compound; symmetry; system; method; remark; result; measured
orthorhombic PdNiGe2; Pmn2_1, orthorhombic; +1.8% shear strain between [100] and [001]; DFT (PBEsol); -; "average nearest-neighbor distance 2.402 Å; min. Pd–1NN distance 2.398 Å; maximum first-shell Pd–neighbour separation r_max 2.906 Å"; -
monoclinic ZrSi2N4; Pm, monoclinic; -; GFN1-xTB (tight binding); -; theoretical Eg 1.32 eV; -
Pb7SSe3Te3; Cm; -; GFN1-xTB (tight binding); -; wavenumber of the lowest-lying optical phonon at the Brillouin zone centre (negative if imaginary) -157.6 1/cm; -
monoclinic TaSiC2; Pm, monoclinic; -1.5% uniaxial strain along [001]; CHGNet 0.3.0 (machine-learned potential); -; average volume per atom 12.1 Å³/atom; -
rhombohedral TlBi; R-3m, rhombohedral; -; revTPSS; -; average volume per atom 30.0 Å³/atom; -
monoclinic ordered Hf0.5Zr0.5O2; Pc, monoclinic; -; DFT (PBEsol); -; average volume per atom 11.1 Å³/atom; -
cubic NiPdRh4S8; F-43m, cubic; -2.4% biaxial strain in the (001) plane; DFT (PBEsol); -; average DOS within approximately ±0.4 eV of the Fermi level 0.592 states/eV per atom; -
8H-carborundum; P6_3mc, hexagonal; -1% uniaxial strain along [1-100]; DFT (PBE); -; average volume per atom 10.4 Å³/atom; unstrained SiC (8-layer polytype, P63mc): volume = 10.34 Å³/atom (diffraction)
rhombohedral ordered Ga0.5Al0.5P; R3m, rhombohedral; +3.6% biaxial strain in the (0001) plane; PET-OMAD-S (machine-learned potential); -; "energy relative to the unstrained structure 27.32 meV/atom; mean in-plane normal stress in the tension-positive convention 5.688 GPa"; -
ThRu3Si2; P6/mmm; -; DFT (PBEsol); -; bulk modulus B0 211 GPa; -
rhombohedral antimony(III) selenide; R-3m, rhombohedral; -; PBE+D3(BJ); -; formation energy from the elements -0.27 eV per atom; Sb2Se3 (phase not stated): formation enthalpy = -133 kJ/mol (298.15 K, derived from enthalpy of mixing at 935 K, liquid mixing calorimetry)
orthorhombic Hf2GeO6; Immm, orthorhombic; -; SevenNet-0 (machine-learned potential); -; wavenumber of the lowest-lying optical phonon at the Brillouin zone centre (negative if imaginary) -232.7 1/cm; -
Cu2ZnSnSe4; Aem2; -; DFT (PBE); -; formation energy from the elements -0.34 eV per atom; Cu2ZnSnSe4 (I-4): formation enthalpy = -392 kJ/mol (calorimetry of direct synthesis from the elements)
rhombohedral ordered Zr0.4Ti0.6N; R-3m, rhombohedral; at 3 GPa; revPBE; -; theoretical Eg 0.00 eV; -
trigonal GST-225; -; -0.8% biaxial strain in the (0001) plane; rVV10; -; "unit cell dimension a 4.314 Å; lattice constant c 17.52 Å; ρ 6.039 g/cm3; average nearest-neighbor distance 3.033 Å; min. Te–1NN distance 3.024 Å; maximum first-shell Te–neighbour separation r_max 3.244 Å"; "unstrained Ge2Sb2Te5 (hexagonal, P-3m1): a = 4.225, c = 17.239 Å; unstrained Ge2Sb2Te5 (trigonal, P-3m1): density = 6.35 g/cm³ (single crystal, X-ray density)"
orthorhombic ordered Cs0.5K0.5Fe2As2; Cmmm, orthorhombic; -0.75% uniaxial strain along [100]; DFT (PBE); -; "unit cell dimension a 5.271 Å; unit-cell edge length b 15.11 Å; lattice constant c 5.310 Å; ρ 5.460 g/cm3; average nearest-neighbor distance 2.582 Å; min. Fe–1NN distance 2.342 Å"; -
tetragonal ordered Sn0.5Si0.5C; I-42d, tetragonal; -; PBE+D3(BJ); -; average volume per atom 12.9 Å³/atom; -
hexagonal zirconium mononitride; P6_3/mmc, hexagonal; +1.5% uniaxial strain along [11-20]; rSCAN; doubtful; average vF 4.623 10⁵ m/s; -
trigonal ordered AuGaS0.75Se1.25; P3m1, trigonal; -; SevenNet-l3i5 (machine-learned potential); doubtful: it includes the strain energy of another functional's geometry; formation energy from the elements -0.15 eV per atom; -
Y4Bi3Sb; Pm-3m; +3% shear strain between [110] and [001]; DFT (PBE); -; wavenumber of the lowest-lying optical phonon at the Brillouin zone centre (negative if imaginary) 47.55 1/cm; -
TaNbSe3; P21/m; at 4 GPa; DFT (LDA); -; average DOS within approximately ±0.2 eV of the Fermi level 0.414 states/eV per atom; -
tetragonal Ta3GeO8; I-42m, tetragonal; -; MACE-MPA-0 (machine-learned potential); -; average volume per atom 11.6 Å³/atom; -
monoclinic ordered Sn0.5Si0.5O2; P2_1, monoclinic; at 1.5 GPa; SevenNet-0 (machine-learned potential); -; average volume per atom 14.7 Å³/atom; -
cubic elemental antimony; Fm-3m, cubic; -; SCAN; -; "average DOS within approximately ±0.2 eV of the Fermi level 0.675 states/eV per atom; average vF 14.26 10⁵ m/s"; -
orthorhombic HfZr2SiO8; Amm2, orthorhombic; on the lattice of HfZr2TiO8; DFT (PBEsol); doubtful; hole effective mass (harmonic mean over directions) 2.667 m_0; -
orthorhombic TiBi2S6; Fdd2, orthorhombic; -; DFT (PBEsol); -; formation energy from the elements -0.39 eV per atom; -
Ta2SiS2; R-3m; -0.5% biaxial strain in the (0001) plane; PBE+D3(BJ); -; out-of-plane strain normal to (0001) 0.441 %; -
InGaSe2; P63mc; -0.5% biaxial strain in the (0001) plane; PET-OMat-S+D3(BJ) (machine-learned potential); without LO-TO splitting; highest optical phonon frequency at Γ 263 1/cm; -
trigonal HfZrSiO6; P3m1, trigonal; -; MACE-MPA-0 (machine-learned potential); -; average volume per atom 10.1 Å³/atom; -
EuNb2O6; P4/mmm; +2% uniaxial strain along [001]; DFT (PBEsol); -; magnetization M 0.74 μB per atom; -
tetragonal Ti2Fe4SnC; P4/mmm, tetragonal; at 5 GPa; DFT (LDA); without LO-TO splitting; highest optical phonon frequency at Γ 381 1/cm; -
monoclinic AuGaCl4; C2/m, monoclinic; -; PBE+D3(BJ); -; average volume per atom 23.4 Å³/atom; -